PET-OMAD-S (machine-learned potential) predicts that GaAlIn₂S₄ (C2, no. 5) (C2 order with 33% unlike pairs) has a formation energy of -0.68 eV per atom.
SCAN predicts that LuYH₂O₂S₂ (Pm, no. 6) has a computed band gap of 3.02 eV.
PBEsol+DMFT gives B2 FeRh (Pm3̄m, no. 221) (on the lattice of RhGa) a computed band gap of 0.00 eV.
DFT (r2SCAN) gives Al₇P₂N₃Sb₂ (Cm, no. 8) a density of states within about 0.4 eV of the Fermi level of 0.115 states/eV per atom.
hybrid DFT (HSE06) gives Zn₂MgCl₆ (C2/m, no. 12) (-0.75% biaxial strain in the (001) plane) a computed smallest direct gap of 6.086 eV.
r²SCAN+D3(BJ) gives molybdenum diselenide (MoSe₂) (P6̄m2, no. 187) (at 1 GPa) a mean electron effective mass of 0.64 electron masses. When MoSe2 (1H monolayer, P63/mmc) is measured, the electron mass is 0.8 m_e (monolayer, temperature dependence of Shubnikov-de Haas oscillation amplitude).
DFT-PBEsol gives Al₂CaTe₄ (P4̄2m, no. 111) a static dielectric constant of 8.9.
rev-vdW-DF2 predicts that CuSiS2Se (C2/m) has a volume of 20.6 Å³ per atom.
hybrid DFT (HSE06) predicts that AuRbSe (Cmcm, no. 63) (+2% biaxial strain in the (001) plane, other dimensions held) has a computed smallest direct gap of 2.940 eV.
DFT-PBEsol predicts that cotunnite HfO2 (Pnma) (+2% uniaxial strain along [010]) has a computed smallest direct gap of 3.481 eV. Measurements on unstrained HfO2 (phase not stated) find a smallest direct gap of 5.9 eV.
PET-OMat-S (machine-learned potential) gives thortveitite-type zinc pyrovanadate (+5.4% shear strain between [010] and [100]) an energy relative to the unstrained cell of -6.497 meV/atom and a shear stress of -0.431 GPa.
PET-MAD-S 1.6 (machine-learned potential) predicts that Au₃Hf₅ (P4/mmm, no. 123) (+1.5% shear strain between [110] and [001]) has an energy relative to the unstrained cell of 1.027 meV/atom and a shear stress of 1.054 GPa.
DFT (r2SCAN) gives CoMnV₆ (Cmmm, no. 65) (at 10 GPa) a density of states within about 0.4 eV of the Fermi level of 0.785 states/eV per atom.
DFT (r2SCAN) predicts that Pt3Co2 (Cmmm) has a density of states within about 0.2 eV of the Fermi level of 0.616 states/eV per atom, a spin polarisation near the Fermi level of -53.21 %, a shear modulus (Hill average) of 91.18 GPa, a Young's modulus (Hill average) of 242.7 GPa, a largest spin moment on one atom of 2.219 μB and a Poisson's ratio (Hill average) of 0.331.
DFT-PBEsol predicts that In₂CoSc₃ (P4/mmm, no. 123) has a lattice constant a of 3.153 Å, a lattice constant c of 11.66 Å, a density of 6.066 g/cm³, a mean distance to the nearest neighbour of 2.885 Å, a shortest distance from In to its first shell of neighbours of 3.083 Å and a longest distance from In to its first shell of neighbours of 3.153 Å.
hybrid DFT (HSE06) predicts that In₂Co₂Ir₂ZrHf (P4̄m2, no. 115) has a density of states within about 0.2 eV of the Fermi level of 0.251 states/eV per atom, a spin polarisation near the Fermi level of 86.76 % and a largest spin moment on one atom of 1.632 μB.
DFT (LDA) gives hafnium trisulfide (HfS₃) (P2₁/m, no. 11) a mean electron effective mass of 0.58 electron masses.
HSE06+BSE gives InCs₃F₄ (R3m, no. 160) a binding energy of the lowest direct exciton of 1.214 eV, an energy of the lowest bright exciton of 3.309 eV and a refractive index at 589 nm with excitons of 1.924.
PET-OMat-S+D3(BJ) (machine-learned potential) gives Ga₄NP₃ (P3m1, no. 156) (at 3 GPa) a volume of 17.4 Å³ per atom.
DFT (r2SCAN) gives VSc₂AsO₈ (Amm2, no. 38) a formation energy of -2.81 eV per atom.
DFT (r2SCAN) predicts that Mn₂BeMgTe₄ (R3m, no. 160) (remark: not the ground state) has a hole mass (harmonic mean over directions) of 0.369 m_e, a shear modulus (Hill average) of 15.02 GPa, a Young's modulus (Hill average) of 40.37 GPa, an elastic constant C11 of 62.91 GPa, an elastic constant C12 of 30.50 GPa and an elastic constant C13 of 30.49 GPa.
HSE06+D3(BJ) predicts that Ag₂TeCl₆ (R3̄, no. 148) has a computed band gap of 3.47 eV.
MS2 predicts that Sb₂RuFeO₆ (P4/mmm, no. 123) (remark: doubtful: the run may have ended in a false, metastable or unconverged electronic or spin state) has a net magnetic moment of 0.22 μB per atom.
PET-OMat-S (machine-learned potential) predicts that InPd₂Hf (P4/mmm, no. 123) has a volume of 18.5 Å³ per atom.
hybrid DFT (HSE06) gives Al₆CuCo₅ (Cmmm, no. 65) a computed band gap of 0.00 eV.
TASK gives C₅H₅ClIAs (P2₁/m, no. 11) a computed band gap of 3.14 eV.
rev-vdW-DF2 gives ScGeSbS4 (R3m) a volume of 22.2 Å³ per atom.
evGW@r²SCAN gives SrBaO₄ (C2/m, no. 12) (at 16 GPa) a computed band gap of 5.13 eV.
r²SCAN+rVV10 predicts that C₉H₅N (P1̄, no. 2) has a volume of 10.7 Å³ per atom. Experimentally, it has a volume of 11.57 Å³/atom (173 K, diffraction).
r²SCAN+rVV10 gives SrPdO3 (P63/mmc) a formation energy of -1.63 eV per atom.
TASK predicts that rhombohedral arsenic telluride (+1.5% biaxial strain in the (0001) plane) has a computed smallest direct gap of 0.228 eV. In experiments on unstrained As2Te3 (alpha, monoclinic, C2/m), the band gap is 0.46 eV.
hybrid DFT (HSE06) predicts that B₆As₅Sb (Cm, no. 8) (+1% biaxial strain in the (001) plane) has a computed band gap of 1.48 eV.